PrLuSe$_3$ (No. 63) by r2SCAN+D3 → ΔE$_f$ -2.19 eV per atom
colquiriite LiCaAlF$_6$ by r2SCAN0 → ΔE$_f$ -3.97 eV per atom
Bi$_4$O$_3$(BO$_3$)$_2$ (No. 14) by B3LYP (remark: of the electrons alone, at long wavelengths) → refractive index n 2.14, optical anisotropy Δn 0.0562
tetragonal TlS (I4/mcm) by revTPSS → volume per atom 25.9 Å³/atom [observed: volume = 25.76 Å³/atom (diffraction)]
YCl$_3$ (No. 12) by HSE → computed bandgap energy 6.46 eV
α-V$_2$C by vdW-DF3-opt2 → longitudinal sound speed c$_l$ 8.43 km/s, transverse sound velocity 4.56 km/s, characteristic Debye temperature Θ 686 K [observed: V2C (phase not stated): Debye temperature = 490 K (calorimetric, low-temperature specific heat)]
chalcopyrite AgInSe$_2$ by PBE0 → computed minimum vertical gap between the valence and conduction bands 1.56 eV [observed: band gap = 1.24 eV (single crystal, 80 K, optical absorption edge)]
Na$_3$AlF$_6$ (No. 14) by optB88-vdW → volume per atom 11.8 Å³/atom [observed: volume = 11.79 Å³/atom (295 K, diffraction)]
B1 NaBr by optB86b-vdW → longitudinal sound speed c$_l$ 3.50 km/s, transverse sound velocity 2.02 km/s, characteristic Debye temperature Θ 222 K [observed: longitudinal speed of sound = 3.357 km/s (rock salt, 298 K, Hill average of single-crystal elastic constants, ultrasonic pulse), transverse speed of sound = 1.928 km/s (rock salt, 298 K, Hill average of single-crystal elastic constants, ultrasonic pulse), Debye temperature = 224 K (NaCl structure, from elastic constants, near 0 K)]
Cs$_2$Ba$_3$(P$_2$O$_7$)$_2$ (No. 19) by vdW-DF3-opt2 → ΔE$_f$ -2.77 eV per atom
Eu$_9$MgB$_{20}$O$_{41}$S$_2$ (No. 176) by GGA-PBEsol → computed bandgap energy 0.00 eV
AgAuTe$_4$ (No. 13) by optB88-vdW → volume per atom 29.0 Å³/atom [observed: volume = 27.81 Å³/atom (diffraction)]